DFT results

formula & symmetry & case & method & remark & result & lab value \\
\hline
La6NbO12 (lanthanum niobium oxide) & R-3, #148 & - & MACE-MPA-0 (machine-learned potential) & without LO-TO splitting & ω_max(Γ) 657 cm-1 & - \\
(100)-oriented UNCl surface & P4/nmm, #129 & 11.4 Å film & PBEsol & - & ⟨d_NN⟩ 2.418 Å; distance between the top and bottom atomic planes of the slab 9.587 Å; separation of the closest pair of atoms 2.115 Å & - \\
BaNiF4 (barium nickel fluoride) & Cmc21, #36 & (010) surface plane, 21.6 Å film & PBEsol+U & - & maximum local spin moment 1.872 μ_B & - \\
In5PAs4 & Imm2 & (100) surface, 8.5 Å film & PBEsol & - & surface energy 0.56 J m⁻² & - \\
Y2Ga3Al3 & Pmmm & neutral Ga-on-Y antisite, 32-atom cell, from the pure elements & r2SCAN & - & energy of formation 3.20 eV & - \\
Hf2GaN & R3m & (11-20) surface, 7.9 Å film & PET-MAD-S 1.6 (machine-learned potential) & - & surface energy 2.06 J m⁻² & - \\
Hf2TiCrN4 (hafnium titanium chromium nitride) & I-4m2, #119 & (100) surface plane, 8.8 Å film & r2SCAN & - & calculated E_g 0.00 eV & - \\
wolframite-type MgMoO4 & P2/c & (010) surface, 17.1 Å film & PBEsol & - & calculated minimum direct band gap 2.702 eV & bulk MgMoO4 (C2/m): band gap = 4.97 eV (single crystal, optical absorption edge) \\